With DFT (r2SCAN), we obtain for Al2NP (P3m1) (biaxially strained by -2% in the (0001) plane) a cell parameter a of 3.394 Å, a c of 5.808 Å, a density of 2.836 g/cm3, a mean distance to the closest neighbouring atom of 2.010 Å, a minimum first-shell distance around N of 1.894 Å and a largest N–ligand distance in the first coordination shell of 2.025 Å. With DFT-PBEsol, we obtain for bct elemental tin (I4/mmm) (+2.4% biaxial strain parallel to (110), zero out-of-plane strain) (remark: doubtful) an E(ε) − E(0) of 10.86 meV atom⁻¹. With DFT-PBE, we obtain for GaOs2P (P21) a mean first-shell distance at the Os site of 2.407 Å. Calculations on SnMgNa2 (P63/mmc) with MACE-MPA-0 (machine-learned potential) (remark: without LO-TO splitting) yield an ω_max(Γ) of 215 1/cm. Calculations on CaTi2SnO6 (P4/mmm) with MACE-MPA-0 (machine-learned potential) yield an incompressibility of 184 GPa. Calculations on AlGa2ScO6 (R3) with DFT-PBEsol (remark: doubtful) yield a directional harmonic mean hole mass ⟨1/m_h*⟩⁻¹ of 1.832 mₑ. With DFT-PBEsol, we obtain for HfCrNO (R3m) a DOS within ~0.2 eV of E_F of 0.417 states/eV per atom, a ⟨v_F⟩ of 2.547 10⁵ m/s, a spin polarisation of the electronic states near the Fermi level of -95.67 % and a highest spin magnetic moment among all atomic sites of 1.133 μ_B. Calculations on In2Cu3Rh3 (R-3m) with SevenNet-l3i5 (machine-learned potential) (remark: without LO-TO splitting) yield an ω_max(Γ) of 186 1/cm. Calculations on boron nitride (P-6m2) (initial space group P-6m2) with r2SCAN+rVV10 yield a Voigt–Reuss–Hill shear modulus of 101.8 GPa, a Hill-averaged Young's modulus of 248.7 GPa, a second-order elastic constant C11 of 933.6 GPa, a second-order elastic constant C12 of 208.6 GPa and a second-order elastic constant C13 of -1.16 GPa. Measurements on BN (cubic, F-43m) find a shear modulus of 405 GPa (polycrystal, 298 K, binderless sintered, grain size 2-12 um). Measurements on BN (α, P63/mmc) find a Young's modulus of 33.73 GPa (ceramic, 298 K, hot-pressed, perpendicular to pressing direction). Calculations on germanium(IV) oxide (Ima2) with DFT (LDA) yield a calculated bandgap of 3.71 eV. In the lab, GeO2 (rutile, P42/mnm) shows a band gap of 4.68 eV. With DFT-PBE, we obtain for ZnMg6S7 (R-3m) (+0.75% [0001] uniaxial strain) an average transverse strain of -0.156 %. With DFT (r2SCAN), we obtain for Zn2CdMgO4 (Pm) (sheared by +1.5% between the [100] and [010] axes) a calculated bandgap of 1.19 eV. With DFT (LDA), we obtain for Cu3K3As2 (R-3m) (biaxially strained by -3% in the (0001) plane) a V/N of 21.5 Å³/atom. Calculations on monoclinic GaAlO3 (C2/m) (+1.5% biaxial strain in the (001) plane) with PBE0@PBE yield a calculated bandgap of 5.69 eV. Measurements on GaAlO3 (alloy, R-3c) find a band gap of 6.45 eV (film, XPS energy-loss onset). Calculations on Ca4Te3Se (Pm-3m) with DFT-PBEsol yield a second-order elastic constant C44 of 19.99 GPa, a Poisson's ratio (Hill) of 0.239, a longitudinal sound speed in the polycrystalline material of 4.266 km s⁻¹, a transverse elastic wave velocity in the polycrystal of 2.499 km s⁻¹ and an elastic Debye temperature θ_D of 265.9 K. With DFT-PBEsol, we obtain for a sheet of TiSnS4 a work function Φ of 6.27 eV.